DFT results

1. ZrHf2S3Se3, S_Se^{×} defect (next to 1 Hf and 2 Zr) in a sheet, 27 atoms per supercell: r²SCAN ionization potential 6.12 eV
2. TaTlS3 in Pnma, (010) facet, 3.5 Å thick film: rev-vdW-DF2 electron affinity (EA) 5.21 eV
3. Sb2S3 in Pnma, sheet, 1 layer: HSE06@PBE theoretical lowest direct bandgap 1.907 eV; vs expt.: bulk Sb2S3 (Pnma): smallest direct gap = 1.72 eV (single crystal, optical absorption)
4. rock-salt TlBr, (001) facet, 13.5 Å thick film: optB88-vdW electron affinity (EA) 2.94 eV
5. HfTiNbN3 in C2: GGA-PBEsol lattice parameter along the a axis 5.341 Å, unit cell dimension b 9.332 Å, cell length c 3.086 Å
6. FeScO3 in R32, Pt_Sc defect, substituted fraction x = 1/8: GGA-PBE (remark: not the ground state) total magnetic moment per cell 39 μB, largest local magnetic moment (spin contribution) 4.001 μB
7. Zn2MgO3 in Immm: HSE06@PBE theoretical widest band gap in the vicinity of the Fermi level 3.574 eV, theoretical energy gap between occupied and unoccupied states 3.574 eV; vs expt.: Zn2MgO3 (alloy, P63mc): band gap = 3.99 eV (film, optical transmission)
8. B4PN3 in P-43m: HSE06@PBE theoretical widest band gap in the vicinity of the Fermi level 2.860 eV, theoretical energy gap between occupied and unoccupied states 2.860 eV
9. alpha-cristobalite GeO2, (001) facet, 7.2 Å thick film: HSE06@PBE ionization potential 9.37 eV
10. AlIn5N6 in P3m1, Li_i^{×} defect, 36 atoms per supercell: GGA-PBE maximum host-atom displacement Δr_max 1.230 Å
11. GaSb, (110) thin film, approx. thickness 9 Å, Bi instead of the outermost Sb: DFT-LDA electron affinity (EA) 4.07 eV
12. Ti3NbO8 in P2/m: GGA-PBEsol lattice parameter along the a axis 4.657 Å, unit cell dimension b 2.954 Å, cell length c 9.322 Å
13. NbInSi2 in R3m: GGA-PBEsol theoretical band gap 0.00 eV
14. AlMoTi2 in Fm-3m, (110) facet, 8.9 Å thick film: GGA-PBEsol work function 4.46 eV
15. SnGeO4 in P21/c: rigid-ion Morse (force field) average volume per atom 10.6 Å3/atom
16. AlGaSb2 in R3m: HSE06@PBE theoretical band gap 1.02 eV
17. Sn2Ir in Fm-3m, (110) facet, 4.5 Å thick film: GGA-PBEsol work function 4.60 eV
18. InMo3Se3 in P6_3/m, (0001) facet, 9.0 Å thick film: GGA-PBEsol theoretical band gap 0.00 eV; vs expt.: bulk InMo3Se3 (P63/m): band gap = 0 eV (a metal, no gap)
19. IrPtO4 in P-3m1, Cl substituting for O (next to 3 Pt), under -1.6% of biaxial strain in the (0001) plane, 6.25% Cl: PBE+D3(BJ) density of states within about 0.4 eV of the Fermi energy 0.461 states/eV per atom
20. AlGa3P2As2 in P1, Pb_Al defect, substituted fraction x = 1/4: GGA-PBEsol theoretical widest band gap in the vicinity of the Fermi level 0.762 eV, theoretical energy gap between occupied and unoccupied states 0.000 eV
21. Al3As2P in Cmc21: revPBE E_f -0.54 eV per atom
22. Al10MoW in P312, Ge_Al defect (site 5 of 5), substituted fraction x = 1/40: GGA-PBE lattice parameter along the a axis 4.918 Å, cell length c 8.870 Å, doped-site bond distance d_avg, averaged over the 12 nearest neighbours 2.808 Å, volumetric strain based on volume per atom 0.079 %
23. Mo3TaSe8 in Cm, two-dimensional crystal, 1 monolayer: vdW-DF-C09 work function 5.49 eV
24. MoWTe4 in C2/m, two-dimensional crystal, 2 layers thick: rev-vdW-DF2 electron affinity (EA) 3.98 eV